Q: What does r²SCAN give for orthorhombic Bi₂Mn₂O₉Sr₃ (#42)?
A: The mean atomic volume is 14.4 A^3/atom.

Q: What does r²SCAN give for tetragonal CaMnSi (#139)?
A: The maximum local magnetic moment is 3.52 μB, the magnetization is 0.00 T, the absolute spin polarisation at the Fermi level is 0.0 % and the energy gain of the FM state over the most stable alternative spin configuration is -16 meV per magnetic atom.
Experimentally, CaMnSi (P4/nmm) has an ordered moment of 3.27 μB (powder, for Mn, neutron diffraction).

Task: estimate the r2SCAN+U result for orthorhombic Fe₂O₅Pb₂ (#43).
Answer: ρ 6.91 g/cc and decomposition energy (negative if stable) 91 meV/atom
Measurements on Fe2O5Pb2 (tetragonal) find a density of 8180 kg/m³.

Task: estimate the r²SCAN result for monoclinic Li₃MnO₅Sc (#12).
Answer: ρ 3.69 g/cc, decomposition energy (negative if stable) 49 meV/atom and E_coh 5.22 eV/atom